formula  space group  system  theory  remark  result  experiment
rhombohedral manganese selenide  R-3m  -  DFT (PBEsol)  -  maximum site-projected spin moment 3.979 μ_B  -
orthorhombic MgCaAsI  Pmm2  -  HSE06@PBE  -  calculated direct band gap 2.110 eV  -
tetragonal lanthanum tantalate  P-4m2  -  DFT (PBE)  -  volume per atom 13 Å^3/atom  LaTaO4 (Cmc21): volume = 13.61 Å³/atom (diffraction)
Mo2Co  Fm-3m  -  LAK  -  ΔHf 0.9 eV atom⁻¹  -
rhombohedral RuPbP2  R3m  P = 4 GPa  DFT (PBEsol)  -  density of electronic states g(E) within roughly 0.2 eV on either side of the Fermi level 0.635 states/eV per atom; average electron speed at the Fermi level 4.705 10⁵ m/s  -
monoclinic SnZnNa2O4  C2/m  -  DFT (PBEsol)  -  unit-cell parameter a 10.91 Å; lattice parameter b 3.143 Å; cell length c 5.433 Å; ρ_calc 5.316 g/cc; mean nearest-neighbour distance 2.166 Å  -
α-tin  -  -  DFT (PBE)  -  total density of states (TDOS) at EF 0.081 states/eV per atom  -
hexagonal ZnPbTe2  P6_3mc  -  DFT (PBE)  -  ρ_calc 5.787 g/cc; mean nearest-neighbour distance 2.803 Å; unit-cell parameter a 4.451 Å; cell length c 17.65 Å; average Pb-site bond length (4 nearest neighbors) 3.195 Å  -
rhombohedral Hf2InLiO6  R3  +2% [0001] uniaxial strain  WC  -  calculated bandgap energy 3.7 eV  -
trigonal Ti5HfN6  P-31m  same cell size and shape as HfMo5N6  DFT (PBEsol)  -  calculated bandgap energy 0.0 eV  -
rock-salt ytterbium monoselenide  Fm-3m  (001) in-plane biaxial strain of +2%  DFT (PBE)  -  volume per atom 26 Å^3/atom  unstrained YbSe (Fm-3m): volume = 26.09 Å³/atom (diffraction)
Ti2W3  Fmmm  -2.25% biaxial strain in the (010) plane, other dimensions held  r2SCAN meta-GGA  -  density of electronic states g(E) within roughly 0.2 eV on either side of the Fermi level 1.004 states/eV per atom; strain-induced change in total energy 26.16 meV/atom; average in-plane stress (tensile positive) -12.36 GPa  -
rhombohedral TiAl2BaO6  R32  -  DFT (PBE)  -  volume per atom 11 Å^3/atom  -
GeSSe  -  free-standing 2D crystal  HSE06@PBE  doubtful  electron affinity 5.8 eV  -
tetragonal ZnAg2GeS4  I-4  (001) in-plane biaxial strain of +1.5%  DFT-LDA  -  strain-induced change in total energy 1.823 meV/atom; average in-plane stress (tensile positive) 1.023 GPa  -
trigonal HgCdS2  P3m1  (10-10) in-plane biaxial strain of +2.4%  r2SCAN meta-GGA  -  calculated bandgap energy 0.4 eV  -
HfSeTe  -  sheet  HSE06 hybrid DFT  -  calculated bandgap energy 0.2 eV  -
orthorhombic RhNb  Pmma  -1% [010] uniaxial strain  r2SCAN meta-GGA  -  maximum first-shell bond length around niobium 3.008 Å; average transverse strain 0.269 %  -
monoclinic Al2AgNiBe2  Pm  P = 12 GPa  RPBE  -  density of electronic states g(E) within roughly 0.4 eV on either side of the Fermi level 0.296 states/eV per atom  -
litharge (lead(II) oxide)  -  -  HSE06@PBE  -  calculated bandgap energy 2.0 eV  band gap = 1.9 eV (tetragonal alpha-PbO, optical measurement)
trigonal Co9WTa2  P-3m1  -  rSCAN  doubtful: it includes the strain energy of another functional's geometry  ΔHf 0.0 eV atom⁻¹  -
PbMg2SSe2  P-3m1  -  revPBE  -  volume per atom 23 Å^3/atom  -
cubic Ir4Ni3MgO12  Im-3  -  r2SCAN meta-GGA  -  magnetic moment per atom 0.5 μ_B/atom  -
tetragonal Al3Ru  P4_2/mnm  -  PET-OMat-S (machine-learned potential)  -  volume per atom 18 Å^3/atom  -
Pb3HfTi2O9  Pmm2  -  SevenNet-l3i5 (machine-learned potential)  -  volume per atom 14 Å^3/atom  -
B20 osmium monosilicide  -  -  DFT-LDA  without LO-TO splitting  top zone-centre optical mode 481 cm^-1  -
trigonal Bi4Mg4SrBa  P-3m1  +2.4% axial strain along [1-100] at fixed cross-section  DFT (PBE)  doubtful: the gap is so narrow that the bands may be inverted  average electron effective mass 0.03 mₑ  -
trigonal AlInSc2N4  P3m1  -  PET-OMat-S (machine-learned potential)  -  elastic stiffness constant C44 58.00 GPa  -
tetragonal NiPtFe6  P4/mmm  (001) in-plane biaxial strain of +1%  optB88-vdW  -  density of electronic states g(E) within roughly 0.2 eV on either side of the Fermi level 0.980 states/eV per atom; electron spin polarization in an energy window around EF -62.43 %; maximum site-projected spin moment 2.673 μ_B  -
FeI3O9  P63  -  DFT (PBE)  not the ground state  volume per atom 16 Å^3/atom  -
trigonal GaAl2As2Bi  P3m1  -  DFT (PBEsol)  -  calculated bandgap energy 0.0 eV  -
rhombohedral HZO  R-3m  P = 2 GPa  PET-OMat-S (machine-learned potential)  -  volume per atom 11 Å^3/atom  -